DFT results

## cubic CrRh$_3$ (space group Pm$\bar{3}$m), tetrahedral spin order
GGA-PBEsol results
N(E) within ~0.4 eV of E$_F$: 1.163 states/eV per atom
largest local magnetic moment (spin contribution): 1.433 μB

## orthorhombic Rb$_2$CuAgHfTe$_4$ (space group C222), at p = 1 GPa
GGA-PBEsol results
volume per atom: 30.7 Å^3/atom

## Nb7Co6 (space group R-3m), at 8 GPa
r²SCAN results
dilatation ΔV/V: -3.279 %

## tetragonal Al$_4$Bi$_2$SeS (space group I$\bar{4}$m2)
r²SCAN results
N(E) within ~0.2 eV of E$_F$: 0.268 states/eV per atom

## MgZn3S3Se (space group Cm)
PET-OMAD-S+D3(BJ) (machine-learned potential) results
volume per atom: 20.2 Å^3/atom

## tetragonal Zr$_2$CoPtCu$_2$Sn$_2$ (space group P$\bar{4}$m2)
GGA-PBEsol results
N(E) within ~0.2 eV of E$_F$: 0.292 states/eV per atom
polycrystalline shear modulus in the Voigt-Reuss-Hill approximation: 39.32 GPa
Young's modulus (Voigt–Reuss–Hill average): 109.0 GPa
C11: 232.5 GPa
C12: 97.75 GPa
C13: 148.3 GPa

## Mg2CdS2Te (space group Cmc21), +1.5% biaxial strain in the (001) plane
HSE results
volume per atom: 27.0 Å^3/atom

## cubic HfFe$_2$Ge (space group Fm$\bar{3}$m)
SevenNet-0 (machine-learned potential) results
polycrystalline shear modulus in the Voigt-Reuss-Hill approximation: 26.46 GPa
Young's modulus (Voigt–Reuss–Hill average): 75.68 GPa
C11: 193.9 GPa
C12: 173.0 GPa
C44: 48.33 GPa
Poisson's ratio (Voigt–Reuss–Hill average): 0.430

## tetragonal CoNi$_6$Sb (space group P4/mmm), (110) in-plane biaxial strain of +1%
GAM results
calculated band gap: 0.00 eV

## NbSiC2 (space group P3m1)
PET-OMat-S (machine-learned potential) results
volume per atom: 12.5 Å^3/atom

## orthorhombic TiSSe (space group I2$_1$2$_1$2$_1$)
GGA-PBEsol results
frequency of the lowest Γ-point optical mode (negative values denote imaginary frequencies): 52.57 cm⁻¹
orientationally averaged electronic relative permittivity ε$_r$,∞: 8.738
zero-frequency electronic refractive index (directional average): 2.956

## In5PSb4 (space group I-4), at 3 GPa
GGA-PBEsol results
volume per atom: 30.5 Å^3/atom

## orthorhombic LaYNi$_2$Ge$_4$ (space group Amm2), (001) in-plane biaxial strain of -0.75%
GGA-PBEsol results
N(E) within ~0.2 eV of E$_F$: 0.438 states/eV per atom
energy difference ΔE with respect to the unstrained lattice: 0.990 meV/atom
average in-plane stress (σ$_{xx}$ + σ$_{yy}$)/2 (tensile > 0): -1.097 GPa

## hexagonal TaS$_2$ (space group P$\bar{6}$m2)
rev-vdW-DF2 results
formation energy per atom: -1.21 eV atom⁻¹
expt.: TaS2 (P63/mmc): formation enthalpy -354 kJ/mol (powder, Kubaschewski's thermochemical tables)

## Sr2TiSnO6 (space group Pmm2)
GGA-PBEsol results
volume per atom: 12.6 Å^3/atom

## hexagonal Hf$_6$NiBi$_2$ (space group P$\bar{6}$2m)
HSEsol results
calculated band gap: 0.00 eV

## tetragonal InGa$_2$ (space group I4/mmm)
SCAN results
N(E) within ~0.2 eV of E$_F$: 0.399 states/eV per atom
Fermi velocity averaged over the Fermi surface: 13.91 10⁵ m/s

## monoclinic PNO$_2$H$_6$ (space group C2/m)
rev-vdW-DF2 results
N(E) within ~0.2 eV of E$_F$: 0.539 states/eV per atom

## orthorhombic W$_7$Si (space group Fmmm)
GGA-PBEsol results
remark: doubtful: it relaxed to a cell whose proportions differ from the given one's by over 8%
formation energy per atom: 0.04 eV atom⁻¹

## orthorhombic HfNi$_2$Ru$_4$Zn (space group Amm2)
GGA-PBEsol results
volume per atom: 13.5 Å^3/atom

## orthorhombic Sr$_3$LaRuZnO$_8$ (space group Amm2), +1.6% biaxial strain parallel to (100), zero out-of-plane strain
GGA-PBEsol results
net magnetic moment μ: 0.21 μ_B/atom

## Mn3FePt4 (space group P4/mmm)
optB88-vdW results
remark: not the ground state
net magnetic moment μ: 2.05 μ_B/atom

## CsAgAu2Se2 (space group C2/m)
DFT-LDA results
direction-averaged hole mass m$_h$ (harmonic mean): 0.527 m_0

## tetragonal ordered Hf$_{0.5}$Zr$_{0.5}$Si (space group P4/mmm), +2% uniaxial deformation along [100]
SevenNet-l3i5 (machine-learned potential) results
frequency of the lowest Γ-point optical mode (negative values denote imaginary frequencies): 79.31 cm⁻¹

## tetragonal FeCu$_7$ (space group I4/mmm)
HSE results
formation energy per atom: 0.04 eV atom⁻¹

## trigonal Sr$_3$Sc$_3$Ge$_2$NbO$_{14}$ (space group P321)
r²SCAN results
direction-averaged hole mass m$_h$ (harmonic mean): 2.184 m_0

## cubic Sr$_3$NiO$_4$ (space group Pm$\bar{3}$m), at the lattice parameters of Sr$_3$PbO$_4$
PBEsol+SOC results
net magnetic moment μ: 0.25 μ_B/atom

## InGaO$_3$ II
QSGW results
calculated E$_g$ (direct): 4.701 eV
expt.: InGaO3 (β-Ga2O3 type, C2/m): band gap 3.3 eV (approximate)

## monoclinic SrCaAg$_2$O$_4$ (space group C2/c)
PBEsol+D3(BJ) results
direction-averaged hole mass m$_h$ (harmonic mean): 0.894 m_0

## tetragonal SiGe$_4$C$_3$ (space group I$\bar{4}$2m), (100) in-plane biaxial strain of +1.5%
GGA-PBEsol results
volume per atom: 14.2 Å^3/atom

## C6H6N2O2Te (space group P-1), at 2 GPa
r²SCAN+D4+SOC results
remark: doubtful
direction-averaged hole mass m$_h$ (harmonic mean): 1.829 m_0

## Ru4Rh2NiAl7 (space group C2/m)
HISS results
N(E) within ~0.4 eV of E$_F$: 0.183 states/eV per atom